How well do first-principles methods describe Yb3Si5 (P-62m)?

### Formation energy
| source | value | notes |
|---|---|---|
| measured | -330 kJ/mol, or -0.428 eV/atom | formation enthalpy, 298 K, Knudsen effusion mass spectrometry and weight loss |
| r2SCAN | -0.593 eV/atom | calculated |
| r2SCAN+rVV10 | -0.628 eV/atom | calculated |